DFT results

Within r²SCAN, monoclinic Rb₂NaInI₄ (P2/m) is found to have an a-axis length of 8.664 angstrom, a lattice parameter b of 4.985 angstrom, a unit-cell parameter c of 8.712 angstrom, a mass density of 3.814 g/cm^3, a nearest-neighbor distance averaged over all atoms of 3.451 angstrom and an angle β between the conventional lattice vectors a and c of 109.2 degrees.
Within SevenNet-0 (machine-learned potential), MgHg2ZnSe4 (R3m) (+2.4% uniaxial strain along [0001], other dimensions held) is found to have a min. optical phonon freq. at Γ (imag. as negative) of 22.64 cm-1.
Within MS2, orthorhombic SrAlGaSe₄ (Ama2) (remark: doubtful) is found to have a hole effective mass (harmonic mean over directions) of 0.742 m_e.
Within GGA-PBEsol, tetragonal Ba₂NaAuO₄ (P4/mmm) is found to have a computed band gap of 1.40 eV.
monoclinic Cd₃PCl₃ (Pm) was studied in BEEF-vdW, where its effective mass of electrons equals 0.23 m_e.
Co2SiGe3 (Pn-3m) was studied in PET-OMAD-S (machine-learned potential), where its incompressibility equals 153 GPa.
CoGeN2 (P63/mmc) was studied in vdW-DF2, where its mean density of states in a window of roughly ±0.2 eV centred on E_F equals 0.793 states/eV per atom, its isotropic shear modulus μ (Hill approximation) equals 74.47 GPa, its modulus of elasticity (Hill average) equals 190.4 GPa, its elastic constant C11 equals 209.8 GPa, its elastic constant C12 equals 98.26 GPa and its elastic constant C13 equals 85.35 GPa.
trigonal SrZrSO₆ (P312) was studied in MACE-MPA-0 (machine-learned potential), where its min. optical phonon freq. at Γ (imag. as negative) equals 68.00 cm-1.
Within r2SCAN+D3(BJ)-ATM, tetragonal Ga₃PAs₂ (I4̄m2) is found to have an atomic volume of 21.6 Å3/atom.
Within rigid-ion Morse (force field), monoclinic SrCa₅O₆ (C2/m) (ε_biax = -1.5% in the (001) plane) is found to have an atomic volume of 13.9 Å3/atom.
Within LDA, tetragonal aluminium arsenide (P4₂/mnm) ([110] axis strained uniaxially by -3.6%) is found to have an atomic volume of 23.2 Å3/atom. In the lab, unstrained AlAs (F-43m) shows a volume of 22.67 Å³/atom (diffraction).
monoclinic InGaAlSb₃ (Cm) was studied in GGA-PBEsol, where its formation enthalpy equals -0.09 eV/atom.
La2Al3Ga (Pmm2) was studied in HISS (remark: doubtful), where its mean density of states in a window of roughly ±0.2 eV centred on E_F equals 0.454 states/eV per atom.
Within GGA-PBEsol, orthorhombic Ba₂SeH₂ (Fmmm) is found to have an atomic volume of 23.2 Å3/atom.
orthorhombic RbKLiTiOF₅ (Imm2) was studied in GGA-PBEsol (remark: without LO-TO splitting), where its highest phonon wavenumber at q = 0 (without LO–TO splitting) equals 862 cm-1.
monoclinic BaSr₄N₂Se₂ (C2/m) was studied in HSE, where its computed lowest direct bandgap equals 1.762 eV, its hole effective mass (harmonic mean over directions) equals 1.427 m_e, its isotropic shear modulus μ (Hill approximation) equals 20.55 GPa, its modulus of elasticity (Hill average) equals 53.56 GPa, its ν_VRH equals 0.303 and its longitudinal sound velocity v_l (polycrystalline) equals 3.999 km/s.
tetragonal Ta₂W₂Mo (I4mm) ([100] axis strained uniaxially by +3%) was studied in SevenNet-l3i5 (machine-learned potential) (remark: without LO-TO splitting), where its highest phonon wavenumber at q = 0 (without LO–TO splitting) equals 200 cm-1.
hexagonal hafnium monosulfide (P6₃/mmc) was studied in AM05+SOC, where its mean density of states in a window of roughly ±0.2 eV centred on E_F equals 0.272 states/eV per atom and its mean Fermi velocity ⟨v_F⟩ equals 4.729 10⁵ m/s.
Within r²SCAN, orthorhombic IrNi₅ (Cmmm) (ε_biax = -2.25% in the (010) plane) is found to have a mean density of states in a window of roughly ±0.2 eV centred on E_F of 1.111 states/eV per atom, a DOS spin polarization near E_F of -67.64 %, a largest atomic spin magnetic moment of 0.844 μB, an E_strain of 11.12 meV/atom and a ⟨σ_∥⟩ (tension positive) of -7.592 GPa.
tetragonal LaFeGe₃ (I4mm) was studied in GGA-PBEsol, where its atomic volume equals 18.3 Å3/atom. When it is measured, the volume is 19.01 Å³/atom (295 K, diffraction).
cubic MnFe₇ (Fm3̄m) was studied in r²SCAN (remark: without LO-TO splitting), where its highest phonon wavenumber at q = 0 (without LO–TO splitting) equals 328 cm-1.
BaAgZnIn (R3m) was studied in HSE12s, where its min. optical phonon freq. at Γ (imag. as negative) equals 57.06 cm-1.
Within HSE, ScSnSbTe4 (R3m) (+2% uniaxial strain along [0001]) is found to have a computed band gap of 0.70 eV.
orthorhombic BaCu₂HfS₄ (I222) was studied in GGA-PBEsol, where its min. optical phonon freq. at Γ (imag. as negative) equals -29.38 cm-1, its one-third of the trace of the high-frequency dielectric tensor equals 7.237 and its orientationally averaged refractive index in the long-wavelength limit equals 2.690.